[r2SCAN meta-GGA] hexagonal-diamond Ge [P63/mmc]: V/N = 22.9 Å^3/atom [expt.: Ge (Fd-3m): volume 22.64 Å³/atom (298 K, diffraction)]
[SevenNet-0 (machine-learned potential)] Y3ScSi6N8O6 [Cm, monoclinic]: V/N = 11.9 Å^3/atom
[DFT (PBEsol)] Si2CN4 [Aea2]: V/N = 13.4 Å^3/atom
[DFT (PBEsol)] lead cadmium selenide PbCdSe2 [R-3m, rhombohedral], at 1 GPa: V/N = 24.9 Å^3/atom
[DFT (PBE)] Pt-Cd compound PtCd2 [Fm-3m, cubic]: V/N = 22.3 Å^3/atom
[DFT (PBEsol)] alpha-quartz silica [P3121, trigonal]: V/N = 12.8 Å^3/atom [expt.: volume 12.55 Å³/atom (diffraction)]
[DFT-LDA] PbGeH8 [Amm2, orthorhombic]: V/N = 9.2 Å^3/atom
[PET-OMat-S+D3(BJ) (machine-learned potential)] MgZn2O3 [P3m1], -3% biaxial strain in the (10-10) plane: V/N = 11.7 Å^3/atom
[MACE-MPA-0 (machine-learned potential)] TaSbSe5 [I4mm, tetragonal]: V/N = 47.3 Å^3/atom
[r2SCAN+D3(BJ)] cubic sodium tungsten bronze (NaWO3): V/N = 11.6 Å^3/atom [expt.: volume 11.41 Å³/atom (diffraction)]
[DFT (PBE)] potassium tetrabromoplatinate(II) [P4/mmm, tetragonal], biaxially strained by +2.4% in the (001) plane: V/N = 37.3 Å^3/atom
[MEAM (force field)] Mn-Ni compound MnNi3 [P4/mmm, tetragonal], uniaxially strained by +1.6% along [001]: V/N = 11.3 Å^3/atom [expt.: unstrained MnNi3 (Pm-3m): volume 11.60 Å³/atom (diffraction)]
[PET-OMAD-S (machine-learned potential)] In6AlAs3Sb4 [Cm, monoclinic], at 0.5 GPa: V/N = 30.7 Å^3/atom
[r2SCAN meta-GGA] sodium oxide [Pn-3m, cubic]: V/N = 20.7 Å^3/atom [expt.: Na2O (Fm-3m): volume 14.25 Å³/atom (diffraction)]
[DFT (PBEsol)] rutile tin dioxide [P42/mnm, tetragonal], uniaxially strained by -1.5% along [100]: V/N = 12.1 Å^3/atom [expt.: unstrained SnO2 (P42/mnm): volume 11.91 Å³/atom (diffraction)]
[MACE-MPA-0 (machine-learned potential)] indium gallium aluminum phosphide InGaAlP3 [Cm, monoclinic], at 1 GPa: V/N = 22.4 Å^3/atom
[MACE-MPA-0 (machine-learned potential)] HfTiZr2O8 [P-1], +1.5% biaxial strain in the (001) plane: V/N = 12.7 Å^3/atom
[DFT (PBE)] bismuth aluminum oxide BiAlO3 [R-3c, rhombohedral]: V/N = 11.1 Å^3/atom
[PET-OMat-S+D3(BJ) (machine-learned potential)] In3GaSe3S [P3m1]: V/N = 27.3 Å^3/atom
[DFT (PBE)] In6SiS [P-6m2, hexagonal]: V/N = 30.8 Å^3/atom
[DFT (PBE)] rubidium lead cadmium chloride Rb2PbCdCl6 [P4/mmm, tetragonal], at 1.5 GPa: V/N = 32.3 Å^3/atom
[EAM (force field)] Ni-Cu compound NiCu [C2/m, monoclinic], uniaxially strained by +1.2% along [010]: V/N = 11.4 Å^3/atom
[SevenNet-l3i5 (machine-learned potential)] Ge2ZrNbO6 [P4/mmm]: V/N = 13.9 Å^3/atom
[PET-OMAD-S (machine-learned potential)] cubic SrHfO3 [Pm-3m]: V/N = 13.7 Å^3/atom
[PET-OMat-S (machine-learned potential)] potassium lithium indium chloride K2LiInCl6 [P4/mmm, tetragonal]: V/N = 28.3 Å^3/atom
[DFT-LDA] Zn2Bi [P6/mmm]: V/N = 20.2 Å^3/atom
[PBE+D3(BJ)] In2SeS [P-6m2, hexagonal], P-6m2 ordering, 0% unlike pairs: V/N = 27.9 Å^3/atom
[PBE+D3(BJ)] Bi3SbS3Te3 [R3m, rhombohedral], uniaxially strained by +2% along [1-100]: V/N = 28.9 Å^3/atom
[vdW-DF-cx] hafnium zirconium nitride Hf5Zr2N7 [C2/m, monoclinic], at 6 GPa: V/N = 11.4 Å^3/atom
[PBE+D3] Cd2MgZnSe4 [P2221]: V/N = 26.7 Å^3/atom
[optB88-vdW] InGa3P3Sb [Pmm2, orthorhombic], uniaxially strained by -2.4% along [100]: V/N = 24.4 Å^3/atom
[PBE+D3(BJ)] trigonal selenium [P3221, trigonal], biaxially strained by -2% in the (11-20) plane: V/N = 24.0 Å^3/atom [expt.: unstrained Se (P3121): volume 26.10 Å³/atom (diffraction)]